Q: What does DFT-PBEsol give for inverse perovskite LiBaH₃?
A: The cell parameter a is 3.949 Å, the volumetric mass density is 3.972 g/cm³ and the average distance from each atom to its closest neighbor is 2.138 Å.
As measured, it has a = 4.023 Å (cubic inverse perovskite, powder, diffraction) and a density of 3.756 g/cm³ (perovskite, X-ray powder diffraction).

Q: What does SevenNet-0+D3(BJ) (machine-learned potential) give for Ba₂CaTe₃ in P3̄m1, No. 164?
A: The Hill shear modulus is 15.99 GPa, the Young's modulus E in the Hill approximation is 41.65 GPa, the c11 is 53.47 GPa, the c12 is 23.27 GPa, the c13 is 27.69 GPa and the c33 is 52.37 GPa.

Task: estimate the SevenNet-l3i5 (machine-learned potential) result for Sr₂NbIrO₆ in Fm3̄m, No. 225 (remark: without LO-TO splitting).
Answer: highest-frequency Γ mode without LO–TO splitting 785 1/cm

Task: estimate the DFT-r2SCAN result for Zr₈C₄O in P4̄m2, No. 115 ((001) in-plane biaxial strain of +1.5%).
Answer: volume 16 Å³/atom

Task: estimate the DFT-HSE06 result for AlGeTaO₆ in P4₂nm, No. 102.
Answer: cell parameter a 4.516 Å, c lattice constant 8.769 Å, volumetric mass density 6.992 g/cm³, average distance from each atom to its closest neighbor 1.900 Å, min. Ge–1NN distance 1.878 Å and longest Ge–X distance (X = first-shell neighbor) 1.910 Å

Q: What does DFT-r2SCAN give for Cs₂SiH₆ in Fm3̄m, No. 225?
A: The Hill shear modulus is 8.73 GPa, the Young's modulus E in the Hill approximation is 22.55 GPa, the c11 is 29.00 GPa, the c12 is 12.56 GPa and the c44 is 9.09 GPa.

Q: What does PET-OMat-S (machine-learned potential) give for Ca₅B₃O₉F in Cm, No. 8 ([100]–[010] shear strain: +2.25%)?
A: The ΔE vs. the undeformed cell is 0.992 meV per atom and the shear stress component is 1.093 GPa.

Task: estimate the MVS result for TiPtO₄ in Imm2, No. 44.
Answer: calculated band-gap energy 0.6 eV

Q: What does r2SCAN-L give for Co₃Pt₂PdNi₂ in Pmmm, No. 47 (remark: doubtful: it includes the strain energy of another functional's geometry)?
A: The formation energy is 0.0 eV per atom.

Q: What does DFT-HSE06 give for Mn₃GaVSe₈ in R3m, No. 160 ((0001) in-plane biaxial strain of -1%) (remark: doubtful)?
A: The calculated band-gap energy is 0.0 eV.

Q: What does DFT-PBEsol give for CuInW2O8 in C2/c?
A: The cell parameter a is 9.546 Å, the unit-cell parameter b is 11.62 Å, the c lattice constant is 4.967 Å, the volumetric mass density is 8.127 g/cm³, the average distance from each atom to its closest neighbor is 1.891 Å and the cell angle beta (conventional cell) is 91.49 degrees.
Experiment gives it a = 9.658, b = 11.65, c = 4.986 Å (X-ray diffraction, on the paper's own axes).

Task: estimate the DFT-r2SCAN result for YZr₄O₁₀ in I4/m, No. 87.
Answer: cell parameter a 8.143 Å, c lattice constant 5.151 Å, volumetric mass density 5.967 g/cm³, average distance from each atom to its closest neighbor 2.206 Å, min. Zr–1NN distance 2.193 Å and longest Zr–X distance (X = first-shell neighbor) 2.234 Å

Q: What does DFT-PBEsol give for La₂Cu₂O₅ in Pbam, No. 55 ((100) in-plane biaxial strain of +1.6%)?
A: The average DOS within approximately ±0.4 eV of the Fermi level is 0.245 states/eV per atom, the ΔE vs. the undeformed cell is 3.596 meV per atom and the ⟨σ∥⟩ (tension positive) is 2.983 GPa.

Q: What does vdW-DF3-opt1 give for La₂YBiSb in Pmc2₁, No. 26?
A: The average DOS within approximately ±0.2 eV of the Fermi level is 1.137 states/eV per atom.

Q: What does GFN1-xTB (tight binding) give for SiSn in P3m1, No. 156?
A: The volume is 27 Å³/atom.

Q: What does DFT-PBEsol give for Na6CdSn2 in C2/m?
A: The volume is 28 Å³/atom.